Computed values

According to r²SCAN+rVV10, rhombohedral UTl3Sb3S8 (R-3m) has a hole mass (in the ab plane) of 14 m_e.
At the DFT (r2SCAN) level, tetragonal AgCuSb (I4/mmm) shows an interband ε2 (3 eV) of 13 and an interband ε2 (5 eV) of 6.0.
According to DFT (r2SCAN), orthorhombic Zn3La3Ge2 (Cmcm) has a states at the Fermi level per eV per atom of its element (La 5d) of 1.09, a states at the Fermi level per eV per atom of its element (La 4f) of 0.064, a states at the Fermi level per eV per atom of its element (Zn 3d) of 0.011, a states at the Fermi level per eV per atom of its element (Ge 4s) of 0.013 and a states at the Fermi level per eV per atom of its element (Ge 4p) of 0.15.
At the DFT (r2SCAN) level, monoclinic Pa2FeS6 (P2_1/c) shows an energy above hull of 0.0 meV/atom, a cohesive energy of 5.41 eV/atom, a density of 6.45 g/cm³ and a formation energy with spin-orbit coupling of -1.516 eV/atom.
At the DFT (r2SCAN) level, LiRhPtGa (F-43m) shows a plasma frequency of 6.46 eV, a rms Fermi velocity of 8.83 ×10⁵ m/s and a resistivity times mean free path of 10.8 ×10⁻¹⁶ Ω m².
At the DFT (r2SCAN) level, tetragonal Ag4TeSe5 (I4/m) shows an electrons per atom (filled shells, Ag 4d) of 9.7, a band centre from the Fermi level (filled shells, Ag 4d) of -3.92 eV, an electrons per atom (filled shells, Te 5s) of 1.9, a band centre from the Fermi level (filled shells, Te 5s) of -11.86 eV, an electrons per atom (filled shells, Te 5p) of 3.4 and an electrons per atom (filled shells, Se 4p) of 4.6.
At the r²SCAN+rVV10 level, monoclinic Sn4PdSe3 (Pm) shows an interband ε2 (3 eV) of 23 and an interband ε2 (5 eV) of 6.5.
According to DFT (r2SCAN), monoclinic AlGa5Zn6 (C2/m) has an electrons per atom (filled shells, Zn 3d) of 9.9, a band centre from the Fermi level (filled shells, Zn 3d) of -7.94 eV, an electrons per atom (filled shells, Ga 4s) of 1.4, a band centre from the Fermi level (filled shells, Ga 4s) of -6.15 eV, an electrons per atom (filled shells, Ga 4p) of 2.6 and a band centre from the Fermi level (filled shells, Ga 4p) of -4.14 eV.
According to DFT (r2SCAN), tetragonal RuFeTa6 (I4/mmm) has a states at the Fermi level per eV per atom of its element (Ta 5d) of 0.41, a states at the Fermi level per eV per atom of its element (Fe 3d) of 0.33 and a states at the Fermi level per eV per atom of its element (Ru 4d) of 0.24.
According to DFT (r2SCAN), tetragonal Rh9Co2Fe (P4/mmm) has a mean Bader basin volume (Fe) of 9.9 Å³, a mean Bader basin volume (Co) of 10.1 Å³ and a mean Bader basin volume (Rh) of 14.5 Å³.
At the r²SCAN+U level, tetragonal FeCoSr2O6 (I4/mmm) shows a width of hyperbolic range of 0.00 eV and a mean interband ε2 from 800 to 2500 nm of 14.
According to r²SCAN shifted to the HSE06 gap, monoclinic YbP2N4 (Cc) has a refractive index at long wavelengths of 2.17, an electronic permittivity of 4.69, a refractive index at 589 nm of 2.26, a birefringence at long wavelengths of 0.098, a birefringence at 589 nm of 0.110 and a Abbe number of 12.
At the DFT (r2SCAN) level, hexagonal PbAl5Ba5 (P-6m2) shows an interband ε2 (0.5 eV) of 16, an interband ε2 (0.75 eV) of 18, an interband ε2 (1 eV) of 29, an interband ε2 (1.25 eV) of 26, an interband ε2 (1.5 eV) of 19 and an interband ε2 (2 eV) of 19.
At the DFT (r2SCAN) level, triclinic Ga3InAu2 (P-1) shows a states at the Fermi level per eV per atom of its element (Au 5d) of 0.078, a states at the Fermi level per eV per atom of its element (In 5s) of 0.13, a states at the Fermi level per eV per atom of its element (In 5p) of 0.29, a states at the Fermi level per eV per atom of its element (Ga 4s) of 0.091 and a states at the Fermi level per eV per atom of its element (Ga 4p) of 0.29.
According to DFT (r2SCAN), tetragonal Co3W (I4/mmm) has a field gradient Vzz (W) of -0.64 ×10²¹ V/m² and a field gradient's asymmetry (W) of 0.00.
At the DFT (r2SCAN) level, orthorhombic Os2Na2O7 (Imma) shows a mean Bader basin volume (Na) of 8.7 Å³, a mean Bader basin volume (Os) of 10.0 Å³ and a mean Bader basin volume (O) of 13.8 Å³.
When CuAu3 (Pm-3m) is measured, the volume is 17.07 Å³/atom (diffraction). According to DFT (r2SCAN), CuAu3 (I4/mmm) has a volume of 16.1 Å³ per atom.
At the DFT (r2SCAN) level, rhombohedral Ni2Co3 (R-3m) shows a unscreened plasma energy of free electrons of 7.15 eV, a least unscreened plasma energy over polarisations of 6.40 eV, a lowest plasmon of 11.85 eV, a plasmonic quality −ε1/ε2 at 633 nm of 0.55, a sunlight absorbed by an opaque piece of 28 % and a daylight through a 10 nm film of 21 %.
At the DFT (r2SCAN) level, rhombohedral Hf2PS (R3m) shows a formation energy of -1.40 eV per atom.
At the DFT (r2SCAN) level, orthorhombic Pt3Ni (Pnma) shows a states at Fermi level with spin-orbit coupling of 0.99 per eV per atom and a cohesive energy with spin-orbit coupling of 5.04 eV/atom.
According to DFT (r2SCAN), cubic Cr3Ta3N (Fd-3m) has a plasma frequency of 1.67 eV, a rms Fermi velocity of 1.49 ×10⁵ m/s, a resistivity times mean free path of 31.1 ×10⁻¹⁶ Ω m² and a spin polarisation of current of -10 %.
According to DFT (r2SCAN), CaCo6Ga6 (Immm) has a nearest neighbours (Co–Co) of 2.47 Å, a nearest neighbours (Co–Ga) of 2.50 Å and a nearest neighbours (Ca–Ga) of 2.91 Å.
According to r²SCAN+U, rhombohedral PuTh3O8 (R-3m) has an electrons per atom (filled shells, Th 6d) of 1.3, a band centre from the valence band top (filled shells, Th 6d) of -3.29 eV, an electrons per atom (filled shells, Th 5f) of 0.6, a band centre from the valence band top (filled shells, Th 5f) of -1.98 eV, an electrons per atom (filled shells, Pu 6d) of 1.3 and a band centre from the valence band top (filled shells, Pu 6d) of -3.23 eV.
At the hybrid DFT (HSE06) level, Cu2HgSiSe2S2 (Fmm2) shows a calculated band gap of 1.32 eV.
According to r²SCAN+U, monoclinic Co2VO7P (Cm) has a Curie Weiss temperature of 18 K.
At the DFT (r2SCAN) level, orthorhombic In5Cu2Sr (Immm) shows a reflectance (450 nm) of 67 %, a reflectance (550 nm) of 73 %, a reflectance (633 nm) of 73 % and a reflectance (650 nm) of 73 %.
According to r²SCAN+rVV10, tetragonal CdK2Br2F2 (I4/mmm) has an electron density of states mass of 0.45 m_e, an effective density of conduction states at 300 K of 7.5e+18 per cm³, a distance to the next conduction band of 3.25 eV, a hole mass of 3.4 m_e, a hole density of states mass of 6.1 m_e and an effective density of valence states at 300 K of 3.8e+20 per cm³.
At the r²SCAN+rVV10 level, orthorhombic BiPtBaAs (Cmcm) shows a mean Bader charge (Ba) of 1.29 e, a mean Bader charge (Pt) of -0.69 e, a mean Bader charge (Bi) of -0.50 e and a mean Bader charge (As) of -0.11 e.
At the r²SCAN+rVV10 level, C4H12N2O9SU (C2/m) shows an electrons per atom (filled shells, U 5f) of 2.6, a band centre from the valence band top (filled shells, U 5f) of -1.52 eV, an electrons per atom (filled shells, C 2p) of 3.1, a band centre from the valence band top (filled shells, C 2p) of -3.81 eV, an electrons per atom (filled shells, O 2p) of 4.6 and a band centre from the valence band top (filled shells, O 2p) of -2.62 eV.
According to DFT (r2SCAN), RbPuP2S7 (P21/c) has an electron density of states mass of 12 m_e, an effective density of conduction states at 300 K of 1.1e+21 per cm³, a distance to the next conduction band of its spin of 0.00 eV, a distance to the conduction bottom of the other spin of 1.10 eV, a hole density of states mass of 10 m_e and an effective density of valence states at 300 K of 7.9e+20 per cm³.
According to DFT (r2SCAN), orthorhombic Na3SbO9P2 (P2_12_12_1) has an electron effective mass of 0.89 electron masses.
At the r²SCAN+U level, CaV4O4(PO4)4 (P-1) shows a hole mass (at 16° from [1−11]) of 6.3 m_e.